CHGNet 0.3.0 (machine-learned potential) run on Os (osmium) (P63/mmc), external pressure of 2 GPa finished: average volume per atom = 14.3 Å³ per atom [experimental value: Os (P63/mmc) at ambient pressure: volume = 13.98 Å³/atom (diffraction)]
HSE06+D3(BJ) run on Mg2SiO4 (dimagnesium silicate) (P-3m1), +1.5% (10-10) biaxial strain finished: theoretical E_g (direct) = 6.413 eV [experimental value: unstrained Mg2SiO4 (forsterite, olivine, Pnma): band gap = 8.8 eV (approximate)]
r²SCAN+rVV10 run on ZrSi2O6 (C222) finished: theoretical energy band gap = 5.47 eV
GFN1-xTB (tight binding) run on WMoS4, sheet finished: theoretical energy band gap = 1.65 eV
DFT (LDA) run on HfZr2TiO8 (Pm) finished: average volume per atom = 19.4 Å³ per atom
DFT (r2SCAN) run on D023 zirconium trialuminide, external pressure of 10 GPa finished: DOS within ~0.2 eV of E_F = 0.241 states/eV per atom
DFT-PBEsol run on HfSi4C3Ge2 (I-4m2), -3% uniaxial strain parallel to [001] finished: average transverse strain = 1.270 %
DFT-PBEsol run on CoNi (P4/mmm), +0.75% biaxial strain in the (001) plane finished: DOS within ~0.2 eV of E_F = 1.190 states/eV per atom, spin polarization near the Fermi level = -72.69 %, largest local spin magnetic moment μ_spin = 1.647 μB, strain energy per atom = 0.951 meV per atom, mean in-plane normal stress in the tension-positive convention = 2.182 GPa [experimental value: unstrained CoNi (Fm-3m): ordered moment = 1.8 μB (for Co, neutron diffraction)]
LAK run on Ba2ZrTiO6 (Fm-3m) finished: average volume per atom = 14.1 Å³ per atom
DFT (r2SCAN) run on brownmillerite Sr2In2O5 (Ima2), +0.8% uniaxial strain parallel to [100] finished: electron band mass = 0.32 m_0
revPBE run on Sn2Pt2S4Te3Se, sheet (remark: doubtful: the k-points may have missed a band edge, or a crossing of bands) finished: EA = 4.48 eV
MACE-MPA-0 (machine-learned potential) run on MgCuO2 (Amm2) finished: isotropic shear modulus μ (Hill approximation) = 64.52 GPa, Young's modulus (Voigt–Reuss–Hill average) = 171.1 GPa